When wurtzite boron nitride (+1.2% axial strain in the [1-100] direction) is calculated with GLLB-SC, the computed lowest direct band-gap energy E<sub>dir</sub> is 10.67 eV. When BN (hexagonal (layered), P63/mmc) is measured, the smallest direct gap is 6.42 eV (film, 300 K, photocurrent excitation spectroscopy). When a sheet of PtS2 is calculated with HSE06, the computed lowest direct band-gap energy E<sub>dir</sub> is 2.738 eV. When AlGa<sub>2</sub>Sb<sub>3</sub> (space group #156) is calculated with HSE06@PBE, the computed lowest direct band-gap energy E<sub>dir</sub> is 0.905 eV. We ran RPBE on MgZn3S2Se2 (space group Pm) (+3.6% shear strain between [001] and [100]) and found that its computed lowest direct band-gap energy E<sub>dir</sub> is 1.674 eV. We ran PBE0@PBE on gallium nitride and found that its computed lowest direct band-gap energy E<sub>dir</sub> is 3.844 eV. Experiment gives it a band gap of 3.4 eV (wurtzite, at Γ). When LaInO3 (space group P3m1) is calculated with HSE06, the computed lowest direct band-gap energy E<sub>dir</sub> is 3.243 eV. When Mo<sub>4</sub>SSe<sub>6</sub>Te (space group #6) is calculated with HSE06@PBE, the computed lowest direct band-gap energy E<sub>dir</sub> is 1.414 eV. We ran HSE06@PBE on In<sub>8</sub>SSe<sub>7</sub> (space group #156) and found that its computed lowest direct band-gap energy E<sub>dir</sub> is 0.910 eV. We ran HSE06@PBE on AsIn<sub>4</sub>P<sub>3</sub> (space group #8) and found that its computed lowest direct band-gap energy E<sub>dir</sub> is 1.023 eV. When Mg3ZnO4 (space group Pm-3m) (+2.4% uniaxial strain along [111], other dimensions held) is calculated with GW (G₀W₀@PBE), the computed lowest direct band-gap energy E<sub>dir</sub> is 5.168 eV. When AgH<sub>4</sub>Na<sub>3</sub>O<sub>4</sub> (space group #8) (uniaxially strained by -2.25% along [010], zero transverse strain) is calculated with HSE06@PBE, the computed lowest direct band-gap energy E<sub>dir</sub> is 3.035 eV. We ran HSE06@PBE on ClLi<sub>4</sub>N (space group #166) (-2% (0001) biaxial strain) and found that its computed lowest direct band-gap energy E<sub>dir</sub> is 3.169 eV.